* Sn2CaSrO6 (space group Fm-3m, no. 225): DFT (LDA) enthalpy of formation -2.5 eV per atom
* osmium diselenide (OsSe2), (001) thin film, thickness t ≈ 9 Å: optB88-vdW calculated band-gap energy 0.3 eV
* TaNbC2 (space group P-6m2), (11-20) surface, 7.6 Å film: DFT-PBE mean NN distance 2.143 Å, separation of the film's two opposite outermost atomic planes 5.985 Å, shortest nearest-neighbor distance 2.035 Å
* Pd2PtIrSi4 (space group Pm, no. 6), neutral interstitial O, supercell size: 32 atoms: vdW-DF2 density of states within about 0.4 eV of the Fermi energy 0.211 states/eV per atom
* Nb2S2SeTe (space group P3m1, no. 156): PBE+rVV10L (remark: doubtful) density of states within about 0.4 eV of the Fermi energy 0.799 states/eV per atom
* SnSi2Ge3 (space group I-4m2, no. 119), (100) surface, 8.2 Å layer with hydrogen surface passivation: DFT-PBEsol (remark: doubtful: it includes the strain energy of another functional's geometry) γ (relative to bulk and molecular H2) 0.260 J/m2
* Ag2Cu2Al (space group R3m), Si substituting for Al, 14.3% Si: DFT-PBEsol a-axis lattice constant 2.780 Å, c-axis lattice parameter 32.06 Å, average of the 12 shortest interatomic distances from the doping site 2.701 Å, ΔV_atom/V_atom -0.361 %
* zinc-blende GaP (space group F-43m), (110) surface, 7.8 Å film: HSE06@PBE ionization potential (IP) 5.8 eV; vs observed: ionisation energy 6.01 eV ((110) face)